DFT results

According to MACE-MPA-0 (machine-learned potential), SnSi2CGe2 in P3m1 has a G_VRH of 34.36 GPa, a polycrystalline Young's modulus (Hill) of 90.49 GPa, a single-crystal elastic constant C11 of 138.1 GPa, a single-crystal elastic constant C12 of 64.06 GPa, a single-crystal elastic constant C13 of 48.53 GPa and a single-crystal elastic constant C33 of 142.9 GPa.

According to r2SCAN, ordered In0.5Al0.5P0.75As0.25 in Pm has a computed largest gap near EF of 1.343 eV and a computed highest occupied to lowest unoccupied eigenvalue gap of 1.343 eV.

According to PBE+D3(BJ), a sheet of InSbSeTe2 in R3m (1 layer) has a cleavage energy of 0.42 J m-2.

At the PET-OMAD-S (machine-learned potential) level, La3SeS2 in Immm shows a formation energy of -2.00 eV atom⁻¹.

According to PBEsol, the (100) surface of K5Sr2As3 in I4/mmm (8.1 Å film) has a computed band gap of 0.00 eV.

According to PBE, Y3Ag3PbSi2 in P-6 has a mean atomic volume of 21.7 Å³ per atom.

At the PBE+D3(BJ) level, a 2D sheet of TiMoS4 in Cm (1L) shows a workfunction of 6.09 eV.

At the PET-OMAD-S (machine-learned potential) level, Al2CS in R-3m shows a bulk modulus K of 153 GPa.

According to MACE-MPA-0 (machine-learned potential), L10 AgAu in P4/mmm has a G_VRH of 26.34 GPa, a polycrystalline Young's modulus (Hill) of 72.81 GPa and a ΔH_mix from the Fm-3m end members Ag and Au of -56.11 meV/atom.

According to PBE, the (11-20) face of ordered CdS0.8Se0.2 in R3m (8.5 Å thick film) has a computed lowest direct bandgap of 1.590 eV.

At the r2SCAN level, a chlorine-for-sulfur substitution (Cl_{S}) (next to 3 Mg and 1 Zn) in ordered Mg0.5Cd0.25Zn0.25S in R3m (1 of 16 replaced) (remark: doubtful: the moment doesn't fit the electron count, so bands are partly filled on this k-mesh) shows a total magnetization of the cell of 0.779 μB and a maximum local spin moment of 0.150 μB.

At the PBEsol level, TiSnSiO6 in P1 (remark: doubtful) shows a hole conductivity effective mass (directional harmonic mean) of 3.769 mₑ.

According to PBE+D3(BJ), NbWS2Se2 in P-6m2 has a unit-cell parameter a of 3.272 angstrom and a unit-cell edge length c of 12.40 angstrom.

According to PBE, the (001) surface of MnP-type ZrTe in Pnma (7.0 Å film) has a density of electronic states g(E) within roughly 0.2 eV on either side of the Fermi level of 0.876 states/eV per atom.

According to PBE, TaWO4 in Cmmm has a mean atomic volume of 11.5 Å³ per atom.

At the r2SCAN level, ordered Ge0.5Si0.5O2 in Cmmm shows a mean atomic volume of 8.6 Å³ per atom.

According to rev-vdW-DF2, a platinum-for-gold substitution (Pt_{Au}) in P-AuBr (12.5% Pt-doped) has a unit-cell parameter a of 4.072 angstrom, a unit-cell edge length c of 12.91 angstrom, an average distance from the dopant site to its 2 nearest neighbors of 2.436 angstrom and a per-atom volume change ΔV/V0 of -2.876 %.

According to PBEsol, the (100) face of ordered In0.4Ga0.6P0.2As0.8 in I-4m2 (8.2 Å thick film) has an IP of 4.92 eV.

At the r²SCAN+D3(BJ)-ATM level, the (100) surface of SrHfO3 in Pnma (8.7 Å film) shows an IP of 6.07 eV.

According to PBE+D3(BJ), a sulfur-for-selenium substitution (S_{Se}) (site 1 of 3) in ordered W0.5Mo0.5Se1.5Te0.5 in P3m1 (1 of 12 replaced) has a computed largest gap near EF of 0.629 eV and a computed highest occupied to lowest unoccupied eigenvalue gap of 0.629 eV.

At the TPSS level, the (11-20) surface of Mg3ZnO4 in P3m1 (4.8 Å film) (remark: doubtful: it includes the strain energy of another functional's geometry) shows a specific surface energy of 1.29 J m-2.

At the EAM (force field) level, gamma-TiCu in P4/nmm shows a mean atomic volume of 14.8 Å³ per atom. In the lab, TiCu (P4/nmm) shows a volume of 14.22 Å³/atom (diffraction).

According to PBEsol, the (11-20) surface of δ-WN in P-6m2 (5.7 Å film) has a specific surface energy of 2.02 J m-2.

According to LDA, the (110) surface of MnAuZn2 in P4/mmm (7.8 Å film) has a computed band gap of 0.00 eV.

According to PBE+D3(BJ), a 2D sheet of MoSeTe in Cm (1L) has a cleavage energy of 0.54 J m-2.

At the PBEsol level, Y2TaNbO8 in P2 shows a mass density of 6.652 g/cm³, a mean NN distance of 1.973 angstrom, a unit-cell parameter a of 5.099 angstrom, a lattice constant b of 5.406 angstrom, a unit-cell edge length c of 5.283 angstrom and a β angle of the conventional unit cell of 96.48 degrees.

According to PBEsol, Hf3Zr2TiC3N3 in P31m has a formation energy of -1.30 eV atom⁻¹.

At the r2SCAN level, the (110) face of MnFeB8 in P2/m (7.5 Å thick film) (remark: doubtful: it includes the strain energy of another functional's geometry) shows a specific surface energy of 1.91 J m-2.

According to PBE0@PBE, the (100) face of SrZnPF in P4/nmm (8.1 Å thick film) has an IP of 4.77 eV.

At the PBE level, Sc9Al6C2N13 in Cm (dopants on mutually distant sites) (remark: doubtful: the moment doesn't fit the electron count, so bands are partly filled on this k-mesh) shows a total magnetization of the cell of 0.700 μB and a maximum local spin moment of 0.210 μB.

According to MACE-MPA-0 (machine-learned potential), TaAsO in P2_1/c has a formation energy of -1.35 eV atom⁻¹.

According to PBEsol, the (100) face of marcasite RuP2 (7.7 Å thick film) has a mean NN distance of 2.239 angstrom, a distance between the top and bottom atomic planes of the slab of 6.712 angstrom and a shortest nearest-neighbor distance of 2.207 angstrom.